First-principles data

At the DFT (r2SCAN) level, Hg2Cd2S3Se (space group P3m1) (-1% biaxial strain in the (11-20) plane) shows a calculated E_g (direct) of 0.147 eV.
Experiment gives MgZn2O3 (alloy, P63mc) a band gap of 3.99 eV (film, optical transmission). According to HSE06@PBE, MgZn2O3 (space group #44) (biaxial ε_∥ = +2%, (001) plane) has a calculated E_g (direct) of 3.107 eV.
According to PBE0, HfSi2O6 (space group #21) has a calculated E_g (direct) of 7.679 eV.
At the HSE06@PBE level, Pb2BiTaO6 (space group #148) (-2% uniaxial strain parallel to [11-20]) shows a calculated E_g (direct) of 3.017 eV.
At the PBE+D3 level, Al4Te2SeS (space group #156) shows a calculated E_g (direct) of 1.237 eV.
According to RPBE, BaCaZr2O6 (space group #123) (lattice parameters set to BaSrZr2O6 values) has a calculated E_g (direct) of 3.601 eV.
According to PBE0@PBE, ordered Hf0.5Zr0.5Se2 (space group #7) has a calculated E_g (direct) of 2.260 eV.
Experiment gives In0.75Ga0.25P (P63mc) a band gap of 1.6 eV (nanostructure, 10 K, photoluminescence assigned to band-to-band emission). According to mBJ, ordered In0.75Ga0.25P (space group #215) (lattice parameters set to In3GaAs4 values) has a calculated E_g (direct) of 0.877 eV.